Simulation summary

Within DFT-PBEsol, Ga₃AlP₃As (Cm) (uniaxially strained by +3% along [010], zero transverse strain) (remark: doubtful) is found to have a mean electron effective mass of 0.11 electron masses.

Within PET-OMat-S (machine-learned potential), Nb₂VSi₆ (C222) is found to have a volume of 14.2 Å³ per atom.

Within MACE-MPA-0 (machine-learned potential), hafnium germanate (HfGeO₄) (P4̄m2) (remark: without LO-TO splitting) is found to have a highest zone-center phonon frequency of 708 cm⁻¹.

Within DFT-PBE, SnSi₃O₈ (C2/m) ((100) in-plane biaxial strain of +1%) is found to have a mean electron effective mass of 0.34 electron masses.

Within PBE+D3(BJ), MoWS₂Se₂ (P6̄m2) ((0001) in-plane biaxial strain of +0.75%) is found to have a hole mass (harmonic mean over directions) of 0.722 m_e, an energy relative to the unstrained cell of 1.532 meV/atom and a mean in-plane stress, positive in tension of 1.899 GPa.

Na₃V₆N₁₁ (P4bm) ((100) in-plane biaxial strain of +1.2%) was studied in r2SCAN0, where its calculated smallest direct gap equals 2.882 eV.

Within DFT-PBE, a two-dimensional structure of TiSnSe₄ (-1.5% equibiaxial in-plane strain) is found to have a mean distance to the nearest neighbour of 2.603 Å, a height between the outermost atoms of 3.211 Å, a shortest distance from Sn to its first shell of neighbours of 2.713 Å and a longest distance from Sn to its first shell of neighbours of 2.753 Å.

fluorite-type scandium dihydride (Fm3̄m) was studied in DFT-PBEsol, where its volume equals 8.8 Å³ per atom. Experimentally, it has a volume of 9.12 Å³/atom (diffraction).